AlAgMo3Nb3 (Pmm2, orthorhombic), ε_[010] = +2.4%, uniaxial by PBE => computed electronic band gap 0.00 eV
MoWS4 (P-6m2, hexagonal) by WC => computed electronic band gap 0.87 eV [experimental value: MoWS4 (alloy, P63/mmc): band gap = 1.4 eV (photoluminescence at ambient conditions)]
Mo4SSeTe6 (P3m1, trigonal), ε_[11-20] = +2.25%, uniaxial by rSCAN => computed electronic band gap 0.00 eV
Nb3N5 (Cmcm, orthorhombic), [100] axis strained by +3.6%, remaining dimensions unchanged by PBE => computed electronic band gap 0.72 eV